{"formula": "rhombohedral ordered Zr0.5Ti0.5C", "sg": "R-3m", "xc": "DFT-r2SCAN", "elastic shear modulus [GPa]": 175, "E-modulus [GPa]": 423}
{"formula": "MgMo3S4", "sg": "P-1", "xc": "DFT-r2SCAN", "elastic shear modulus [GPa]": 50, "E-modulus [GPa]": 127}
{"formula": "tetragonal dimolybdenum nitride (Mo2N)", "sg": "I41/amd", "xc": "DFT-PBEsol", "elastic shear modulus [GPa]": 106, "E-modulus [GPa]": 287, "experiment": "Mo2N (fcc, Fm-3m): Young's modulus 401 GPa (film, nanoindentation)"}
{"formula": "LiAuS", "sg": "Fddd", "xc": "DFT-r2SCAN", "elastic shear modulus [GPa]": 13, "E-modulus [GPa]": 35}
{"formula": "orthorhombic NbTi3C4", "sg": "Cmmm", "xc": "DFT-r2SCAN", "elastic shear modulus [GPa]": 208, "E-modulus [GPa]": 499, "experiment": "Ti0.75Nb0.25C (alloy, Fm-3m): Young's modulus 497 GPa (nanoindentation)"}
{"formula": "NiC2O4", "sg": "P21/c", "xc": "r2SCAN+U", "elastic shear modulus [GPa]": 47.5, "E-modulus [GPa]": 116}
{"formula": "monoclinic potassium dititanate (K2Ti2O5)", "sg": "C2/m", "xc": "DFT-r2SCAN", "elastic shear modulus [GPa]": 33, "E-modulus [GPa]": 86}
{"formula": "tetragonal ordered Hf0.5Zr0.5Co2B2", "sg": "P4/mmm", "xc": "DFT-r2SCAN", "elastic shear modulus [GPa]": 174, "E-modulus [GPa]": 425}
{"formula": "BaLaSn", "sg": "I4/mmm", "xc": "DFT-r2SCAN", "elastic shear modulus [GPa]": 18, "E-modulus [GPa]": 46}
{"formula": "Li2AuBi", "sg": "F-43m", "xc": "r2SCAN+rVV10", "elastic shear modulus [GPa]": 16, "E-modulus [GPa]": 43}
{"formula": "orthorhombic strontium zirconium selenide (SrZrSe3)", "sg": "Pnma", "xc": "DFT-r2SCAN", "elastic shear modulus [GPa]": 28, "E-modulus [GPa]": 70}
{"formula": "GeV4Te4S4", "sg": "F-43m", "xc": "DFT-r2SCAN", "elastic shear modulus [GPa]": 29, "E-modulus [GPa]": 69}
{"formula": "tetragonal Pt4SrGe2", "sg": "P42/mnm", "xc": "DFT-r2SCAN", "elastic shear modulus [GPa]": 54, "E-modulus [GPa]": 144}
{"formula": "monoclinic MoSnO2", "sg": "C2/m", "xc": "DFT-r2SCAN", "elastic shear modulus [GPa]": 31.5, "E-modulus [GPa]": 86}
{"formula": "orthorhombic IrCa2O5", "sg": "Pnma", "xc": "r2SCAN+rVV10", "elastic shear modulus [GPa]": 57, "E-modulus [GPa]": 144}
{"formula": "HfV2O6", "sg": "P42/mnm", "xc": "r2SCAN+U", "elastic shear modulus [GPa]": 116, "E-modulus [GPa]": 301}
{"formula": "rhombohedral SrGeB2O6", "sg": "R-3", "xc": "DFT-r2SCAN", "elastic shear modulus [GPa]": 63, "E-modulus [GPa]": 163}
{"formula": "SnV2C MAX phase", "xc": "DFT-r2SCAN", "elastic shear modulus [GPa]": 80, "E-modulus [GPa]": 201}
{"formula": "orthorhombic Sn5Rh3Ba2", "sg": "Ibam", "xc": "DFT-r2SCAN", "elastic shear modulus [GPa]": 27, "E-modulus [GPa]": 71}
{"formula": "tetragonal InAuTe2", "sg": "I-42d", "xc": "r2SCAN+rVV10", "elastic shear modulus [GPa]": 15, "E-modulus [GPa]": 42}
{"formula": "orthorhombic Co2Hf3Si3", "sg": "Cmcm", "case": "no spin", "xc": "DFT-r2SCAN", "elastic shear modulus [GPa]": 113, "E-modulus [GPa]": 282}
{"formula": "tetragonal Ni2CdO4", "sg": "I41/amd", "xc": "r2SCAN+U", "elastic shear modulus [GPa]": 42, "E-modulus [GPa]": 115}
{"formula": "tetragonal neodymium ditelluride (NdTe2)", "sg": "P4/nmm", "xc": "r2SCAN+rVV10", "elastic shear modulus [GPa]": 28.1, "E-modulus [GPa]": 73}
{"formula": "tetragonal AlMg2CuSe4", "sg": "I-42m", "xc": "DFT-r2SCAN", "elastic shear modulus [GPa]": 22, "E-modulus [GPa]": 59}
{"formula": "double perovskite Sr2AlTaO6", "sg": "Fm-3m", "xc": "DFT-r2SCAN", "elastic shear modulus [GPa]": 119, "E-modulus [GPa]": 296}
{"formula": "tetragonal Th2BiN2", "sg": "I4/mmm", "xc": "DFT-r2SCAN", "elastic shear modulus [GPa]": 38, "E-modulus [GPa]": 96}
{"formula": "TeF6", "sg": "R-3", "xc": "r2SCAN+rVV10", "elastic shear modulus [GPa]": 8, "E-modulus [GPa]": 21}
{"formula": "tetragonal Sn6Co4Gd", "sg": "I-42m", "xc": "DFT-r2SCAN", "elastic shear modulus [GPa]": 56, "E-modulus [GPa]": 143}
{"formula": "tetragonal Ir4Mn", "sg": "I4/m", "xc": "DFT-r2SCAN", "elastic shear modulus [GPa]": 181, "E-modulus [GPa]": 451}
{"formula": "Sr2Ca2As2O", "sg": "I4/mmm", "xc": "DFT-r2SCAN", "elastic shear modulus [GPa]": 43, "E-modulus [GPa]": 103}
{"formula": "monoclinic ordered GeTe0.5Se0.5", "sg": "Pm", "xc": "r2SCAN+rVV10", "elastic shear modulus [GPa]": 25, "E-modulus [GPa]": 61}
{"formula": "IrGe", "sg": "Pnma", "xc": "DFT-r2SCAN", "elastic shear modulus [GPa]": 68, "E-modulus [GPa]": 182}